{"formula": "pyrite-type ZnO2 (110)", "case": "6.9 Å film", "xc": "mTASK", "calculated band gap [eV]": 3.07, "lab value": "ZnO2 (Pa-3): band gap = 4.6 eV (nanostructure, optical absorption)"}
{"formula": "rhombohedral Ba2PtNi (11-20)", "sg": "R3m, no. 160", "case": "8.6 Å film", "xc": "HSE06", "calculated band gap [eV]": 0.00}
{"formula": "orthorhombic KNa2P (100)", "sg": "Pmmn, no. 59", "case": "9.8 Å film", "xc": "TASK", "calculated band gap [eV]": 1.70}
{"formula": "orthorhombic TiTaMo4 (100)", "sg": "Cmmm, no. 65", "case": "4.4 Å film", "xc": "r2SCAN+SOC", "calculated band gap [eV]": 0.00}
{"formula": "monoclinic RhPt2In4", "sg": "C2/m, no. 12", "xc": "PBEsol", "calculated band gap [eV]": 0.00}
{"formula": "monoclinic SrAuSbTe3 (010)", "sg": "P21/m, no. 11", "case": "6.6 Å film", "xc": "mTASK", "calculated band gap [eV]": 1.32}
{"formula": "monoclinic TiV6Mn2 (100)", "sg": "C2/m, no. 12", "case": "8.8 Å film", "xc": "HSE06", "calculated band gap [eV]": 0.00}
{"formula": "tetragonal Hf2MoRu (110)", "sg": "P4/mmm, no. 123", "case": "6.8 Å film", "xc": "PBEsol", "calculated band gap [eV]": 0.00}
{"formula": "monoclinic Mn3Zn2Ga2 (100)", "sg": "C2/m, no. 12", "case": "4.5 Å film", "xc": "HSE06", "calculated band gap [eV]": 0.00}
{"formula": "tetragonal IrPt8 (001)", "sg": "I4/mmm, no. 139", "case": "7.8 Å film", "xc": "r2SCAN+SOC", "calculated band gap [eV]": 0.00}
{"formula": "tetragonal Y4ScAu5", "sg": "P4/mmm, no. 123", "xc": "vdW-DF3-opt2", "calculated band gap [eV]": 0.00}
{"formula": "MgGeN2", "sg": "P21/c", "case": "(001) surface, 8.3 Å film", "xc": "HSE12", "calculated band gap [eV]": 2.59, "lab value": "MgGeN2 (Pna21): band gap = 4.28 eV (film, optical transmittance)"}